Calculations on tin(II) selenide (SnSe) in #139 (at 2 GPa) with LDA yield an atomic volume of 26.2 Å³ per atom. Measurements on SnSe (Fm-3m) at ambient pressure find a volume of 27.27 Å³/atom (diffraction).
With PBEsol, we obtain for MgAg2SiSe4 in Pmn21 (remark: without LO-TO splitting) a highest Γ-point phonon frequency of 422 cm-1.
Calculations on BaHBrCl in #6 ((001) biaxial strain, ε = +0.5%) with r2SCAN yield a lowest zone-center optical phonon frequency (negative if imaginary) of 46.36 cm-1, a one-third of the trace of the high-frequency dielectric tensor of 2.979 and a static refractive index n(0) averaged over directions of 1.726.
Calculations on CaRhNiSi2 in #119 with HISS yield a theoretical energy gap of 0.00 eV.
With PBEsol+DMFT, we obtain for HfPd2P2 in #164 a theoretical energy gap of 0.00 eV.
With PBEsol, we obtain for Fr5CuO2Te in #123 (remark: without LO-TO splitting) a highest Γ-point phonon frequency of 603 cm-1.
Calculations on NaHgSbO4 in #82 with GW (G₀W₀@HSE06) yield a theoretical smallest direct gap of 3.553 eV.
With r2SCAN, we obtain for LaMn2O6 in P-31m an atomic volume of 12.1 Å³ per atom.
With r2SCAN+SOC, we obtain for VMoSi3Ge in #8 ((100) biaxial strain, ε = +3%) an atomic volume of 14.1 Å³ per atom.
With BEEF-vdW, we obtain for HfZrMoIr in #216 a second-order elastic constant C44 of 71.20 GPa, a free-carrier plasma energy averaged over all directions of 5.237 eV, a mean ρ0 × λ over crystal directions of 8.772 10⁻¹⁶ Ω m², a Poisson's ratio νH in the Hill approximation of 0.302, a polycrystalline longitudinal sound velocity of 4.764 km/s and a vt (polycrystal) of 2.536 km/s.
Calculations on MnFePtGa in F-43m (on the lattice of MnFeNiGa) with HSE06 (remark: doubtful) yield a lowest zone-center optical phonon frequency (negative if imaginary) of -209.6 cm-1.
With r2SCAN+SOC, we obtain for Y6Zn4AlGa in C2/m a formation energy per atom of -0.47 eV per atom.
With PBEsol, we obtain for CsKMg2SbAs in #44 an electron effective mass of 0.14 m₀.
With PET-OMAD-S (machine-learned potential), we obtain for TiNi2 in #227 (-0.8% uniaxial deformation along [001]) a lowest zone-center optical phonon frequency (negative if imaginary) of 30.67 cm-1.
Calculations on Mg3Zn3SSe2Te3 in #6 with LDA (remark: doubtful) yield a harmonic mean of the directional hole effective masses of 0.357 m₀.
Calculations on CdHfN2 in #166 with PET-OMat-S (machine-learned potential) (remark: without LO-TO splitting) yield a highest Γ-point phonon frequency of 709 cm-1.
Calculations on Mn2FeGe in #216 with PBEsol (remark: doubtful; without LO-TO splitting) yield a highest Γ-point phonon frequency of 298 cm-1.
Calculations on Ca4Cu3AuGa2 in Cm (+2% biaxial strain in the (001) plane, other dimensions held) with HSE06 yield a density of electronic states g(E) within roughly 0.2 eV on either side of the Fermi level of 0.365 states/eV per atom, a strain energy of 6.470 meV/atom and a mean in-plane stress (negative in compression) of 2.244 GPa.
Calculations on tetragonal platinum monosulfide ((100) biaxial strain, ε = -3%) with r2SCAN+SOC yield a theoretical smallest direct gap of 0.719 eV. As measured, unstrained PtS (P42/mmc) has an optical gap of 1.4 eV (at an unstated temperature, by diffuse reflectance).
Calculations on YInAl2N4 in #82 with HSE06 yield a K0 of 164 GPa.
With LDA, we obtain for tin sesquisulfide (Sn2S3) in #12 an atomic volume of 21.6 Å³ per atom. As measured, Sn2S3 (Pnma) has a volume of 23.34 Å³/atom (diffraction).
Calculations on Na2PtSe2 in Cmc21 (+2.4% uniaxial strain along [010]) with HSE06 yield a maximum distance from Pt to its first-shell neighbors of 2.472 Å and an average strain perpendicular to the loading direction of -0.741 %.
With PET-OMat-S (machine-learned potential), we obtain for Sn2GePb5 in #6 ((001) biaxial strain, ε = +1.5%) (remark: without LO-TO splitting) a highest Γ-point phonon frequency of 156 cm-1.
Calculations on Ga2AlP3 in #119 with r2SCAN yield a lattice parameter along the a axis of 3.862 Å, a unit cell dimension c of 16.35 Å, a volumetric mass density of 3.532 g/cc, an average nearest-neighbor distance ⟨dNN⟩ of 2.362 Å, a minimum distance from Al to its nearest neighbors of 2.363 Å and a maximum distance from Al to its first-shell neighbors of 2.363 Å.